First-principles data

TiCu₂AgSe₄ in I4̄2m was studied in r2SCAN meta-GGA, where its volume equals 22.9 Å³ per atom. Within GGA-PBEsol, MnFeZrGe2 in I-4m2 (at 3 GPa) is found to have a volumetric strain of -1.737 %. Cd₃MnMg₄S₄Te₄ in Cm was studied in GGA-PBEsol, where its net magnetic moment μ equals 0.31 μB/atom. Hf₄Y₃LaO₁₄ in R3̄m (biaxially strained by -1.5% in the (0001) plane) was studied in r2SCAN meta-GGA, where its average electron effective mass equals 0.69 m_e. Bi2O2Se in I4/mmm (-2.4% uniaxial strain along [100], other dimensions held) was studied in HLE17, where its average electron effective mass equals 0.21 m_e. Measurements on unstrained Bi2O2Se (tetragonal anti-ThCr2Si2 type, I4/mmm) find an electron mass of 0.17 m_e (single crystal, in the basal plane, Shubnikov-de Haas). Within r²SCAN+D3(BJ), gamma-glycine (C2H5NO2) in P31 (at 1 GPa) is found to have an average electron effective mass of 2.09 m_e. RhGe₂ in Fm3̄m was studied in PBEsol+DMFT, where its maximum long-time d-shell magnetic moment in the paramagnetic phase equals 0.000 μB, its maximum instantaneous local moment of a d shell equals 1.152 μB and its mass enhancement m*/m equals 1.024. Within OFR2, In₃Sc₂Ce in P4/mmm is found to have an electronic DOS in a window of about ±0.2 eV centered on the Fermi energy of 1.574 states/eV per atom. Within LAK, Sn₄ZnFe₂ in R3̄m (remark: not the ground state) is found to have an electronic DOS in a window of about ±0.2 eV centered on the Fermi energy of 0.418 states/eV per atom, an electron spin polarization in an energy window around E_F of -21.07 % and a maximum spin magnetic moment on a single atom of 2.480 μB. Within r2SCAN meta-GGA, Al₄Co₃Pt in P4/mmm (uniaxial strain ∥ [110]: +1.5%) is found to have an avg. transverse strain ε_T of -0.405 %. HgMgCa₂P₄ in I4̄m2 was studied in SOGGA, where its electronic DOS in a window of about ±0.2 eV centered on the Fermi energy equals 0.213 states/eV per atom. Within BLYP, Zn₂Cr₄CP in P3̄m1 (remark: doubtful) is found to have a net magnetic moment μ of 0.02 μB/atom. Pb3CdTe4 in R-3m (-2.4% biaxial strain in the (0001) plane) was studied in PET-MAD-S 1.6 (machine-learned potential), where its E_strain equals 6.925 meV per atom and its mean biaxial stress (tension positive) equals -1.408 GPa. PbCo₂La₂ in R3̄m was studied in r2SCAN meta-GGA, where its calculated energy gap equals 0.00 eV. Within r2SCAN meta-GGA, TaNb3C4 in P21/m (at 3 GPa) is found to have an electronic DOS in a window of about ±0.4 eV centered on the Fermi energy of 0.340 states/eV per atom. Ir₃V in Pm3̄m was studied in PBEsol+DMFT, where its maximum long-time d-shell magnetic moment in the paramagnetic phase equals 0.120 μB, its maximum instantaneous local moment of a d shell equals 1.812 μB and its mass enhancement m*/m equals 1.092. Ni₂CuSn₃ in R3̄c was studied in r2SCAN meta-GGA, where its bulk modulus K equals 115 GPa. ZnSnMg₂O₄ in P2/m was studied in DFT-LDA (remark: doubtful: it includes the strain energy of another functional's geometry), where its ΔH_f equals -2.00 eV atom⁻¹. Within HSE06 hybrid DFT, W₂NbTa₃C₃ in P3m1 is found to have a calculated energy gap of 0.00 eV. Be₃Ba₃As₂PH₃ in R3 was studied in GGA-PBEsol, where its calculated min. direct gap equals 1.913 eV. Within r²SCAN+D3(BJ), carbon dioxide (CO₂) in Pnma (external pressure of 2 GPa) is found to have a calculated min. direct gap of 7.472 eV. ZrLuNO₂ in Imma was studied in r2SCAN meta-GGA, where its ΔH_f equals -2.92 eV atom⁻¹. Bi₂Ca₂O₇ in C2/m was studied in GGA-PBEsol, where its average electron effective mass equals 0.38 m_e. Within HSE06 hybrid DFT, YAB (YAl3B4O12) in R32 (at 16 GPa) (remark: doubtful) is found to have a hole effective mass (harmonic mean over directions) of 5.610 m_e.